Computed values

With PW91, we obtain for cubic TiPbBa2O6 (Fm-3m, no. 225) a formation energy per atom of -2.5 eV per atom.

With LDA (VWN), we obtain for monoclinic Ni4PdCoFe2 (C2/m, no. 12) an electronic DOS in a window of about ±0.2 eV centered on the Fermi energy of 0.807 states/eV per atom, an electron spin polarization in an energy window around E_F of -59.83 % and a maximum site-projected spin moment of 2.861 μ_B.

With DFT-PBE, we obtain for 2H-tungsten diselenide ([1-100]–[0001] shear strain: +3%) a harmonic mean of the directional hole effective masses of 0.827 mₑ. In the lab, WSe2 (1H monolayer, P63/mmc) shows a hole mass of 0.42 m_e (monolayer, doped, scanning SET compressibility).

With WC, we obtain for orthorhombic ordered CoGe0.5Si0.5 (Pmn21, no. 31) (remark: doubtful: it includes the strain energy of another functional's geometry) a formation energy per atom of -0.4 eV per atom.

Calculations on hexagonal SnFe3 (P63/mmc, no. 194) (FM) with RPBE yield an electronic DOS in a window of about ±0.2 eV centered on the Fermi energy of 0.598 states/eV per atom, an electron spin polarization in an energy window around E_F of -3.57 % and a maximum site-projected spin moment of 2.352 μ_B. As measured, SnFe3 (P63/mmc) has an ordered moment of 2.27 μB (single crystal, for Fe, 2 K, SQUID saturation magnetisation per Fe).

Calculations on Cu2Sb-type manganese aluminum germanide (P4/nmm, no. 129) with DFT-PBEsol yield an atomic volume of 14 Å^3/atom. As measured, MnAlGe (P4/nmm) has a volume of 15.15 Å³/atom (diffraction).

Calculations on hcp Al (P63/mmc) with DFT-PBEsol yield a Debye temperature derived from elastic moduli of 378.8 K. Experimentally, Al (phase not stated) has a Debye temperature of 428 K (low temperature limit).

With DFT-PBE, we obtain for monoclinic Sn6Cu5Au (C2/m, no. 12) ((010)-plane biaxial strain: +1.5%) an electronic DOS in a window of about ±0.4 eV centered on the Fermi energy of 0.389 states/eV per atom, an energy relative to the unstrained structure of 2.751 meV per atom and an average in-plane stress (tensile positive) of 1.490 GPa.

With rVV10, we obtain for trigonal Ge2V2Te5 (P-3m1, no. 164) a formation energy per atom of -0.1 eV per atom.

With PW91, we obtain for Cu3Au-type Cu3Pt a lowest optical-branch frequency at the BZ center (negative for an imaginary mode) of 122.1 cm⁻¹.

With PBE+D3(BJ), we obtain for trigonal HfSSe (P3m1, no. 156) (remark: doubtful) an atomic volume of 23 Å^3/atom.

Calculations on monoclinic Al3In3P2As4 (Cm, no. 8) ((010)-plane biaxial strain: +0.8%) with DFT-PBEsol yield a maximum distance from As to its first-shell neighbors of 2.638 Å and a strain along the (010) plane normal of -0.526 %.

With DFT-PBEsol, we obtain for CuPt-ordered InP0.5As0.5 a bulk modulus of 60 GPa.

With GLLB-SC, we obtain for monoclinic ordered Ga0.5Al0.5As0.5P0.5 (Pm, no. 6) a calculated bandgap of 2.2 eV.

Calculations on B1 lithium bromide with DFT (r2SCAN) yield a shear modulus (VRH average) of 18.75 GPa, an aggregate Young's modulus Y (VRH) of 46.04 GPa, an elastic stiffness constant C11 of 49.71 GPa, an elastic stiffness constant C12 of 17.39 GPa and an elastic stiffness constant C44 of 20.71 GPa. When it is measured, the shear modulus is 15.06 GPa (rock salt, 295 K, Hill average of single-crystal elastic constants, ultrasonic pulse), the Young's modulus is 37.67 GPa (NaCl structure, polycrystal, 298 K, Voigt-Reuss-Hill average of single-crystal constants, from single-crystal elastic constants), the C11 is 39.4 GPa (single crystal, 298 K), the C12 is 18.9 GPa (NaCl type, single crystal, 300 K, adiabatic) and the C44 is 19.02 GPa (B1, single crystal, 298 K, adiabatic).

Calculations on Ga8P3As2Sb3 (Pm) with SevenNet-0 (machine-learned potential) yield a formation energy per atom of -0.3 eV per atom.

Calculations on hexagonal silicon carbide (SiC) (P63/mmc, no. 194) with DFT (LDA) yield an electronic DOS in a window of about ±0.2 eV centered on the Fermi energy of 0.116 states/eV per atom.

With DFT (r2SCAN), we obtain for TaMo2CrN4 (P3m1) (remark: doubtful) an electronic DOS in a window of about ±0.2 eV centered on the Fermi energy of 0.397 states/eV per atom.

Calculations on monoclinic AlGa2In3N6 (Cm, no. 8) with GFN1-xTB (tight binding) yield an atomic volume of 15 Å^3/atom.

Calculations on FeSeS (Pmn21) (-2.4% biaxial strain in the (100) plane) with GW (G0W0 from PBEsol) yield a calculated bandgap of 0.8 eV.

Calculations on rhombohedral LaCsNF (R3m, no. 160) (+1.5% [11-20] uniaxial strain) with PBE+D3(BJ) yield an energy relative to the unstrained structure of 1.315 meV per atom and a σ_uniaxial (tensile > 0) of 1.223 GPa.

Calculations on hexagonal NiCrAs (P-62m, no. 189) (-1.5% [11-20] uniaxial strain) with MACE-MPA-0 (machine-learned potential) yield an energy relative to the unstrained structure of 1.649 meV per atom and a σ_uniaxial (tensile > 0) of -2.622 GPa.

With DFT-PBE, we obtain for trigonal Si3Ge2Sn (P3m1, no. 156) ((0001)-plane biaxial strain: +3.6%) an energy relative to the unstrained structure of 26.85 meV per atom and an average in-plane stress (tensile positive) of 4.662 GPa.

Calculations on trigonal GaAuO2 (P3m1, no. 156) (in the AgGaO2 lattice) with DFT-PBE yield a ⟨v_F⟩ of 1.311 10⁵ m/s.

Calculations on BaSrZr2O6 (P4/mmm) (at 6 GPa) with DFT (LDA) yield an electron band mass of 0.46 mₑ.

With PET-OMAD-S (machine-learned potential), we obtain for trigonal Ru3Mo (P3m1, no. 156) (+2% [0001] uniaxial strain) an energy relative to the unstrained structure of 7.034 meV per atom and a σ_uniaxial (tensile > 0) of 8.226 GPa.

With DFT-PBE, we obtain for tetragonal WHfTe8 (P422, no. 89) a formation energy per atom of -0.2 eV per atom.

With DFT-PBE, we obtain for tetragonal Sn3CdPb2Te6 (P4/mmm, no. 123) an atomic volume of 33 Å^3/atom.

With HSE06@PBE, we obtain for tetragonal Sr4As2O (I4/mmm, no. 139) a calculated bandgap of 2.0 eV.

With rev-vdW-DF2, we obtain for WMo3S3Te5 (Pm) (at 3 GPa) a unit cell dimension a of 5.765 Å, a lattice parameter b of 3.355 Å, a unit-cell parameter c of 13.39 Å, a mass density of 7.736 g cm⁻³, an average nearest-neighbor distance of 2.531 Å and a minimum first-shell coordination distance d_min of Te of 2.704 Å.

Calculations on α-cobalt (P63/mmc, no. 194) ((0001)-plane biaxial strain: +1.2%) with DFT (LDA) (remark: doubtful) yield a ⟨v_F⟩ of 3.269 10⁵ m/s.

With PET-OMat-S (machine-learned potential), we obtain for CrTaSe4 (Cmmm) (remark: without LO-TO splitting) a maximum zone-center phonon frequency (no LO-TO splitting) of 264 cm⁻¹.